Computed values

B1 CdSe ([110]–[001] shear strain: +1.8%) was studied in r²SCAN (remark: doubtful: the average over energy may be far from the value at the Fermi level itself, and can even change the other way), where its electronic density of states near the Fermi level (within about 0.2 eV) equals 0.162 states/eV per atom. CuAgSbO3 (Pc) (at 5 GPa) was studied in r²SCAN+D3(BJ), where its cell volume per atom equals 12 Å³ per atom. In2Ga2SSe3 (Pm) (-3.6% biaxial strain in the (001) plane) was studied in rev-vdW-DF2, where its cell volume per atom equals 25 Å³ per atom. Pt$_5$CoFe (R3m) (uniaxial [0001] strain of +1.5%) was studied in SevenNet-l3i5 (machine-learned potential), where its cell volume per atom equals 15 Å³ per atom. Within MACE-MPA-0 (machine-learned potential), Pb3Cd3SeTe5 (Cm) is found to have a cell volume per atom of 34 Å³ per atom. Al$_2$Ti (Pmmn) was studied in GGA-PBEsol, where its cell volume per atom equals 16 Å³ per atom. In experiments on Al2Ti (Cmmm), the volume is 16.09 Å³/atom (diffraction). TaNb$_5$C$_3$N$_3$ (P3m1) was studied in SCAN, where its electronic density of states near the Fermi level (within about 0.4 eV) equals 0.494 states/eV per atom. MgHf$_2$C (Cmcm) was studied in r²SCAN, where its ΔH$_f$ equals -0.6 eV atom⁻¹. In$_3$AuPt$_2$Gd$_3$ (P-62m) was studied in GGA-PBEsol, where its cell volume per atom equals 22 Å³ per atom. Within Stillinger-Weber (force field), a 2D slab of ordered W$_{0.5}$Mo$_{0.5}$S$_{1.5}$Se$_{0.5}$ (-2% in-plane uniaxial strain perpendicular to the shortest lattice vector) is found to have a lowest zone-centre optic mode frequency (negative when imaginary) of 131.4 cm⁻¹. FeRh3Al2 (P4/mmm) (-0.8% biaxial strain in the (001) plane) was studied in PET-OMat-S (machine-learned potential), where its strain energy E$_s$ equals 1.296 meV atom⁻¹ and its mean in-plane normal stress in the tension-positive convention equals -1.897 GPa. Within HSE06+D3(BJ), C2N2S2Se (Pnma) (at 1 GPa) is found to have an electron effective mass of 0.73 m₀. Within rVV10, hcp Ar is found to have a cell volume per atom of 34 Å³ per atom. Sn$_4$AuAg$_2$ (C2/m) was studied in optB88-vdW (remark: doubtful: it includes the strain energy of another functional's geometry), where its ΔH$_f$ equals 0.0 eV atom⁻¹. Ir$_6$Ti$_2$B (Fm-3m) was studied in r²SCAN, where its electronic density of states near the Fermi level (within about 0.2 eV) equals 0.344 states/eV per atom. COS (R3m) was studied in HSE06+D3, where its lattice parameter along the a axis equals 6.358 Å, its c-axis length equals 5.883 Å, its ρ equals 1.453 g/cm³, its average nearest-neighbor distance equals 1.290 Å, its d$_{min}$(O–first shell) equals 1.162 Å and its longest O bond length in the first coordination shell equals 1.162 Å. In the lab, COS (R3m) shows a = 6.21, c = 5.87 Å (F0_2, below 135 K). Within HSE, ScCu5Sb (P4/mmm) is found to have a calculated band-gap energy of 0.0 eV. CoIr$_5$Ta$_2$ (Amm2) ((001) plane strained biaxially by -1%) was studied in GGA-PBEsol, where its calculated band-gap energy equals 0.0 eV. InSeCl (Pmmn) was studied in MS1, where its calculated band-gap energy equals 1.3 eV. Y2SSe2 (R3m) was studied in r²SCAN+D3(BJ), where its ρ equals 4.476 g/cm³, its average nearest-neighbor distance equals 2.747 Å, its lattice parameter along the a axis equals 4.091 Å, its c-axis length equals 28.25 Å and its average distance from the Y site to its 6 nearest neighbors equals 2.850 Å. Cu$_3$Ni$_4$Co (P2/m) ((001) plane strained biaxially by +2%) was studied in HISS (remark: doubtful: the cells may be in different spin or electronic states, so their differences needn't come from the stated change), where its cell volume per atom equals 12 Å³ per atom. Within PET-MAD-S 1.6 (machine-learned potential), Sc$_3$La$_3$P$_2$As$_3$Sb (Cm) (remark: without LO-TO splitting) is found to have a highest phonon wavenumber at q = 0 (without LO–TO splitting) of 302 cm⁻¹. RbAgC2 (P42/mmc) was studied in PET-MAD-S 1.6 (machine-learned potential) (remark: without LO-TO splitting), where its highest phonon wavenumber at q = 0 (without LO–TO splitting) equals 2025 cm⁻¹. In experiments on RbAgC2 (P4/mmm), the highest zone-centre phonon is 1961 cm⁻¹ (powder, Raman). Within HSE, 2H-ZnS ((11-20) plane strained biaxially by -3%) is found to have a calculated minimum direct band gap of 3.512 eV. Measurements on unstrained ZnS (2H, P63mc) find a band gap of 3.91 eV (2 K, gap at Gamma).